{"compound": "vacancy-ordered double perovskite cesium tellurium bromide", "method": "DFT (PBE)", "magnetization M [μ_B/atom]": 0.0}
{"compound": "Hg₄SeF₂", "space_group": "Fmm2", "method": "r²SCAN+D4", "magnetization M [μ_B/atom]": 0.0}
{"compound": "LaYMn₂O₆", "space_group": "Pmc2₁", "method": "r²SCAN+U", "magnetization M [μ_B/atom]": 0.8}
{"compound": "KRuS₂", "space_group": "I4̄2d", "method": "r2SCAN meta-GGA", "magnetization M [μ_B/atom]": 0.0}
{"compound": "Sr₂CdBr₆", "space_group": "R3̄m", "method": "vdW-DF3-opt2", "magnetization M [μ_B/atom]": 0.0}
{"compound": "La₂Be₂TiO₇", "space_group": "P4̄2₁m", "method": "r2SCAN meta-GGA", "magnetization M [μ_B/atom]": 0.0}
{"compound": "B₃P₃N₈", "space_group": "Pm", "method": "r2SCAN meta-GGA", "magnetization M [μ_B/atom]": 0.0}
{"compound": "TaSiO₄", "space_group": "I4₁/amd", "method": "r2SCAN meta-GGA", "magnetization M [μ_B/atom]": 0.0}
{"compound": "CaGa2", "space_group": "I41/amd", "method": "r2SCAN meta-GGA", "magnetization M [μ_B/atom]": 0.0}
{"compound": "Ba₂B₅O₉Cl", "space_group": "C2", "method": "r2SCAN meta-GGA", "magnetization M [μ_B/atom]": 0.0}
{"compound": "CsMoCl₄", "space_group": "Cmcm", "method": "r²SCAN+U+rVV10", "magnetization M [μ_B/atom]": 0.0}
{"compound": "Na₃NpO₄", "space_group": "Fmmm", "method": "r2SCAN meta-GGA", "magnetization M [μ_B/atom]": 0.0}
{"compound": "W₃Ni₃BP₂", "space_group": "P6̄", "method": "r2SCAN meta-GGA", "magnetization M [μ_B/atom]": 0.0}
{"compound": "Li₂MnCrO₄", "space_group": "C2/c", "method": "r2SCAN meta-GGA", "magnetization M [μ_B/atom]": 0.0}
{"compound": "ordered Sr₀.₅Ca₂.₅P₂", "space_group": "C2", "method": "LAK", "magnetization M [μ_B/atom]": 0.0}
{"compound": "WFe3Co2Al4", "space_group": "R-3m", "method": "r2SCAN meta-GGA", "magnetization M [μ_B/atom]": 0.0}
{"compound": "MgBe₅N₄", "space_group": "R3m", "method": "HSEsol", "magnetization M [μ_B/atom]": 0.0}
{"compound": "Ba₂CaCuFe₂F₁₄", "space_group": "C2/c", "method": "r²SCAN+U", "remark": "the magnetic order is undecided", "magnetization M [μ_B/atom]": 0.0}
{"compound": "quaternary Heusler FeCoRuSi", "method": "r2SCAN meta-GGA", "magnetization M [μ_B/atom]": 1.2, "experiment": "saturation moment per atom = 1.2 μB (5 K, isothermal magnetisation)"}
{"compound": "Gd₂InGe₂", "space_group": "P4/mbm", "method": "DFT (PBE)", "magnetization M [μ_B/atom]": 0.0}
{"compound": "U₂Ag₉Al₈", "space_group": "R3̄m", "method": "DFT (PBE)", "magnetization M [μ_B/atom]": 0.0}
{"compound": "WReB8", "space_group": "Pmmm", "method": "r2SCAN meta-GGA", "magnetization M [μ_B/atom]": 0.0}
{"compound": "ScAsO₄·2H₂O", "space_group": "P2₁/c", "method": "r²SCAN+rVV10", "magnetization M [μ_B/atom]": 0.0}
{"compound": "Na₂Pd₄As₂Cl", "space_group": "R3̄m", "method": "r2SCAN meta-GGA", "magnetization M [μ_B/atom]": 0.0}
{"compound": "Na₃ScI₂Br₄", "space_group": "C2/c", "method": "r²SCAN+rVV10", "magnetization M [μ_B/atom]": 0.0}
{"compound": "NaPS₂", "space_group": "Cm", "method": "HSE06 hybrid DFT", "magnetization M [μ_B/atom]": 0.0}
{"compound": "KTiS₂", "space_group": "R3̄m", "method": "r2SCAN meta-GGA", "magnetization M [μ_B/atom]": 0.0}
{"compound": "Li₂ZnSiSe₄", "space_group": "Pc", "method": "HSEsol", "magnetization M [μ_B/atom]": 0.0}
{"compound": "Ba₂AsCl", "space_group": "R3̄m", "method": "r²SCAN+rVV10", "magnetization M [μ_B/atom]": 0.0}
{"compound": "CaLu₂S₄", "space_group": "Pnma", "method": "HSE06 hybrid DFT", "magnetization M [μ_B/atom]": 0.0}
{"compound": "SnB₂O₃F₂", "space_group": "P31m", "method": "r²SCAN+rVV10", "magnetization M [μ_B/atom]": 0.0}
{"compound": "lithium niobate (LiNbO₃)", "space_group": "C2/m", "method": "r2SCAN meta-GGA", "magnetization M [μ_B/atom]": 0.0}